First-principles data

When Mg2Si5N8(11-1) surface (#9) is calculated with DFT (r2SCAN) (remark: may be polar), the E_surf is 2.40 J m⁻².
When SnBi2Sb2 (#156) (wavelength: 633, thickness: 10) is calculated with r2SCAN+rVV10, for the best-conducting or the mean polarisation (remark: above a zero of ε1 at 0.16 eV that is too damped to count), the lowest plasmon excitation energy (polarization-averaged or polarized along the best-conducting direction) is 14.50 eV.
We ran DFT (r2SCAN) on CaPt2Si2(103) surface (#139) and found that its E_surf is 1.03 J m⁻².
When La3Ti2Ge4N11 (#32) is calculated with DFT (r2SCAN), the theoretical smallest valence-to-conduction band separation at the same k-point is 3.11 eV.
When Ca4RuSi (P4/nmm) (wavelength: 633, thickness: 10) is calculated with PBEsol, from the optical spectrum, the ωp,intra is 2.90 eV.
When CdAsP (#24) is calculated with DFT (r2SCAN), the shear modulus G is 25 GPa and the elastic modulus is 64 GPa.
When Ba4Al4Si3As (#187) is calculated with r2SCAN+rVV10, the formation energy is -0.55 eV/atom.
When Ca2Lu3N4 (#166) (spin-orbit: if heavy) is calculated with the Boltzmann equation for a metal (r2SCAN, scaled by Ziman's formula, with PBEsol's spin-orbit correction), the phonon contribution to the resistivity at 77 K from Ziman's formula with the r2SCAN functional and any spin-orbit coupling (SOC) correction is 0.67 uOhm cm.
When L-SbOF is calculated with DFT (r2SCAN), the ρ_calc is 5.13 g/cc, the decomposition energy (negative if stable) is -8 meV per atom and the atomization energy per atom is 3.97 eV/atom.
When CuBe3AlO5 (R3m) is calculated with DFT (r2SCAN), the ρ_calc is 4.10 g/cc, the decomposition energy (negative if stable) is 5 meV per atom and the atomization energy per atom is 6.01 eV/atom.
When Ag4CdP12 (#14) is calculated with DFT (r2SCAN), the formation energy is -0.08 eV/atom.
We ran DFT (r2SCAN) on ZnAlON (#33) and found that its theoretical energy band gap is 2.65 eV.
When BaMn2OTe2 (#59) is calculated with hybrid DFT (HSE06), the theoretical smallest valence-to-conduction band separation at the same k-point is 3.07 eV.
We ran r2SCAN+rVV10 on Li5Mg2Cu4Ge4 (#216) and found that its ρ_calc is 4.97 g/cc, its decomposition energy (negative if stable) is 26 meV per atom, its atomization energy per atom is 3.24 eV/atom and its electronic density of states at the Fermi level N(EF) is 0.22 per eV per atom.
When Ba3LaZr2Ti2N8 (#99) is calculated with r2SCAN+rVV10, from the optical spectrum, the ωp,intra is 2.39 eV.
When Zr3B4N (#187) is calculated with DFT (r2SCAN), the formation energy is -1.26 eV/atom.
When the (001) surface of CaGdCo4As4 (P4/mmm) is calculated with DFT (r2SCAN), the work function is 2.00 eV.
We ran phonons at Γ and the response to a field (r2SCAN) on CsGaP2 (#4) (temperature: 900, bands: hse06, carriers: electrons, doping: 19) and found that its ε_static as supplied to AMSET is 9.4 and its effective phonon energy for polar optical scattering is 18 meV.
When Nb6PtAs (#200) is calculated with r2SCAN+rVV10 (remark: the magnetic order is undecided), the magnetic moment is 0.18 μB/atom.
When LiAlC (#216) is calculated with G₀W₀@r2SCAN, the theoretical spin-orbit-corrected G0W0 minimum direct gap is 4.59 eV and the smallest vertical gap minus band gap by single-shot GW including spin-orbit effects is 2.72 eV.
We ran DFT (r2SCAN) on MnPtSi (#216) and found that its largest atom-resolved magnetic moment is 3.71 Bohr magnetons, its spontaneous magnetization is 0.82 T, its spin polarization ratio at the Fermi energy (absolute value) is 2 % and its lowest energy among non-FM spin configurations, referenced to FM is 55 meV per magnetic atom. As measured, MnPtSi (Pnma) has a saturation moment per atom of 0.9667 μB (powder, in a saturating field, 1.8 K, SQUID magnetometry).
When BaLaPd2O4 (P4/mmm) is calculated with r2SCAN, for the best-conducting or the mean polarisation, the ħω at interband Im ε = 1 (best-conducting or mean polarization) is 1.46 eV and the lowest plasmon excitation energy (polarization-averaged or polarized along the best-conducting direction) is 1.53 eV.
We ran r2SCAN+rVV10 on LiGe2SbTe4 (#160) and found that its formation energy is -0.26 eV/atom.
We ran DFT (r2SCAN) on Sc2TiB4S (#187) (spin-orbit: if heavy) and found that its line resistivity at 8 nm linewidth and 300 K (square cross-section, r2SCAN with any spin-orbit coupling correction) is 18.7 uOhm cm.
When SrCaPbSe3 (I4mm) is calculated with r2SCAN+rVV10, the average volume per atom is 28.6 Å3/atom.
When DyZrPb (#129) is calculated with DFT (r2SCAN), the formation energy is -0.56 eV/atom.
When CdZnMo2N4 (#164) is calculated with DFT (r2SCAN), the average volume per atom is 10.5 Å3/atom.
When K2MgGa3F12 (Pn-3m) is calculated with DFT (r2SCAN), the ρ_calc is 3.65 g/cc, the decomposition energy (negative if stable) is 133 meV per atom, the atomization energy per atom is 4.20 eV/atom and the electronic density of states at the Fermi level N(EF) is 0.09 per eV per atom.
We ran DFT (r2SCAN) on Y4ZrRh2N (#15) (spin-orbit: if heavy) and found that its line resistivity at 8 nm linewidth and 300 K (square cross-section, r2SCAN with any spin-orbit coupling correction) is 132.2 uOhm cm.
We ran hybrid DFT (HSE06) on cubic BaSnO3 (temperature: 300) and found that its lattice part of the thermal conductivity parallel to c at room temperature (Boltzmann transport theory, HSE06 hybrid DFT) is 8.01 W/(m K). Measurements on BaSnO3 (Pm-3m) find a thermal conductivity of 9.7 W/(m K) (polycrystal, 95% dense, 295 K, from thermal diffusivity and heat capacity).
When Sr6Ni5O15 (#148) is calculated with r2SCAN+U, the K0 is 113 GPa.
When HfW6O14 (P3) (temperature: 300, grain: 50) is calculated with Boltzmann equation in PET-MAD, on a structure that the potential relaxed and DFT didn't, the κl,avg (grain size 50 nm, 300 K, MLIP-BTE) is 5.37 W/(m K).